DFT results

RbGdO₂ (space group #166)
functional: SevenNet-0 (machine-learned potential)
lowest zone-centre optic mode frequency (negative when imaginary): -81.46 cm^-1

L10 AlMn, under uniaxial strain of +1% in the [100] direction
functional: r2SCAN meta-GGA
c lattice constant: 3.621 angstrom
density ρ: 5.042 g cm⁻³
mean nearest-neighbour distance: 2.647 angstrom
distance from manganese to the closest atom in its first coordination shell: 2.647 angstrom
distance from manganese to the furthest atom in its first coordination sphere: 2.742 angstrom
average lateral strain: -0.371 %
experiment: unstrained AlMn (τ (L1_0), P4/mmm): density = 5.2 g/cm³; unstrained AlMn (τ, tetragonally distorted CsCl type, P4/mmm): a = 2.77, c = 3.54 Å

Hf₂TaZr (space group #225)
functional: SCAN
computed VBM–CBM gap: 0.00 eV

SiS₂ (space group #140)
functional: r2SCAN0
volume: 17.9 Å³ per atom
experiment: SiS2 (I-42d): volume = 21.34 Å³/atom (diffraction)

Mn2CoGe (space group F-43m)
functional: HSE06 hybrid DFT
remark: doubtful: the run may have ended in a false, metastable or unconverged electronic or spin state
magnetic moment per atom: 2.25 μ_B/atom
experiment: saturation moment per atom = 0.7475 μB (polycrystal, 5 K, SQUID)

ZnIrFeHf (space group #216)
functional: MACE-MPA-0 (machine-learned potential)
bulk modulus: 169 GPa

NiCo₂Si₆ (space group #164)
functional: DFT (PBEsol)
computed VBM–CBM gap: 0.00 eV

RhZr₂Ge (space group #11)
functional: DFT (PBEsol)
lowest zone-centre optic mode frequency (negative when imaginary): 87.89 cm^-1